Simulation summary

Formula  Space group  Case  Method  Remark  Result  experiment
Rb  Fddd  -  r2SCAN  -  DOS within ~0.2 eV of E_F 0.856 states/eV per atom; average v_F 6.802 10⁵ m/s; energy relative to bcc 61.41 meV/atom  -
PbInSb  P63mc  -  PBEsol  doubtful  DOS within ~0.2 eV of E_F 0.384 states/eV per atom  -
ScHf2N  P63/mmc  +2.4% uniaxial strain along [11-20], other dimensions held  r2SCAN+SOC  -  DOS within ~0.2 eV of E_F 0.774 states/eV per atom  -
AlZnMgEu  F-43m  at 1.5 GPa  mBEEF  -  DOS within ~0.2 eV of E_F 0.518 states/eV per atom; average v_F 5.126 10⁵ m/s; near-E_F spin polarization 42.66 %; largest local magnetic moment (spin contribution) 6.668 μ_B  -
Cd4Mo  Im-3m  -  TM  -  DOS within ~0.2 eV of E_F 0.767 states/eV per atom; near-E_F spin polarization -39.35 %; largest local magnetic moment (spin contribution) 1.684 μ_B  -
ScMo2B6  P6/mmm  -  WC  -  DOS within ~0.2 eV of E_F 0.442 states/eV per atom  -
Ga2YLaSi2  P-3m1  on the lattice of LaYGa2Al2  MS2  -  DOS within ~0.2 eV of E_F 0.304 states/eV per atom  -
9R copper  -  -  HSE06  -  DOS within ~0.2 eV of E_F 0.239 states/eV per atom; average v_F 13.40 10⁵ m/s  -
Mo2SiGe3  Amm2  -  r2SCAN-L  -  DOS within ~0.2 eV of E_F 0.153 states/eV per atom  -
Mo3Nb2Ta  P4/mmm  on the lattice of TaW2Mo3  MS-B86bl  -  DOS within ~0.2 eV of E_F 0.553 states/eV per atom  -
LiY2Mg  P4mm  -  LDA+SOC  -  DOS within ~0.2 eV of E_F 1.226 states/eV per atom  -
BaPt2In  R-3m  -  r2SCAN+rVV10  -  DOS within ~0.2 eV of E_F 0.393 states/eV per atom; average v_F 5.848 10⁵ m/s  -
germanium antimonide (GeSb)  Fm-3m  on the lattice of AuSb  HSE06  -  DOS within ~0.2 eV of E_F 0.427 states/eV per atom  -
AlPd3  Pm-3m  -  vdW-DF-cx  -  DOS within ~0.2 eV of E_F 0.794 states/eV per atom; average v_F 3.581 10⁵ m/s  -
Al2Co3V  P4/mmm  +1.2% uniaxial strain along [001]  TASK  -  DOS within ~0.2 eV of E_F 0.547 states/eV per atom; near-E_F spin polarization 79.84 %; largest local magnetic moment (spin contribution) 1.041 μ_B  -
CuAu4  I4/mmm  -  WC  -  DOS within ~0.2 eV of E_F 0.302 states/eV per atom  -
Pt2Nb  Immm  +1.6% biaxial strain in the (001) plane  r2SCAN+SOC  -  DOS within ~0.2 eV of E_F 0.584 states/eV per atom; average v_F 5.708 10⁵ m/s; elastic strain energy 11.91 meV/atom; average in-plane stress (tensile positive) 7.278 GPa  -
yttrium nickel borocarbide (YNi2B2C)  I4/mmm  +2.4% biaxial strain in the (100) plane  PBEsol  -  DOS within ~0.2 eV of E_F 0.520 states/eV per atom; direction-averaged Drude plasma frequency 4.508 eV; ρ_0λ averaged over transport directions 10.30 10⁻¹⁶ Ω m²; elastic strain energy 9.907 meV/atom; average in-plane stress (tensile positive) 6.177 GPa  unstrained YNi2B2C (I4/mmm): plasma energy 4.25 eV (by reflectance and electron energy loss)
Mo3Nb5  P4/mmm  -  HSE12s  -  DOS within ~0.2 eV of E_F 0.742 states/eV per atom  -
GaCuZr4  I422  -  HSE06  -  DOS within ~0.2 eV of E_F 0.678 states/eV per atom  -
Cs2BaPtO4  I-4m2  -  r2SCAN+D3(BJ)-ATM  -  DOS within ~0.2 eV of E_F 1.291 states/eV per atom  -
GaPt2Ag4Ge  P-6m2  -  r2SCAN  -  DOS within ~0.2 eV of E_F 0.410 states/eV per atom  -
TaMo3  P4/mmm  -  PBEsol  -  DOS within ~0.2 eV of E_F 0.505 states/eV per atom; average v_F 6.757 10⁵ m/s; G_H 116.4 GPa; VRH-averaged elastic modulus E 304.5 GPa; C11 464.4 GPa; C12 165.6 GPa  -
Sc2CH2  P-3m1  -  r2SCAN+rVV10  -  DOS within ~0.2 eV of E_F 0.115 states/eV per atom  -
HgTiSe2  R3m  -  HLE17  -  DOS within ~0.2 eV of E_F 0.330 states/eV per atom; average v_F 2.970 10⁵ m/s  -
W5Au  Cmmm  on the lattice of Ta5Au  r2SCAN+SOC  -  DOS within ~0.2 eV of E_F 0.536 states/eV per atom  -
Heusler AlNi2V  -  -  r2SCAN+rVV10  -  DOS within ~0.2 eV of E_F 0.826 states/eV per atom; average v_F 2.576 10⁵ m/s  -
AlCuPt2  P4/mmm  -  M06-SX  -  DOS within ~0.2 eV of E_F 0.147 states/eV per atom  -
VTiCN  R3m  at 5 GPa  AM05  -  DOS within ~0.2 eV of E_F 0.400 states/eV per atom; average v_F 4.479 10⁵ m/s  -
RhPdZnAl  P4mm  at 3 GPa  r2SCAN  -  DOS within ~0.2 eV of E_F 0.283 states/eV per atom; average v_F 6.357 10⁵ m/s  -
rock-salt scandium nitride  -  +3% biaxial strain in the (110) plane  optB88-vdW  -  DOS within ~0.2 eV of E_F 0.018 states/eV per atom; elastic strain energy 28.39 meV/atom; average in-plane stress (tensile positive) 12.71 GPa  -
Al3PtRu2  Cmmm  at 4.5 GPa  SCAN  -  DOS within ~0.2 eV of E_F 0.242 states/eV per atom  -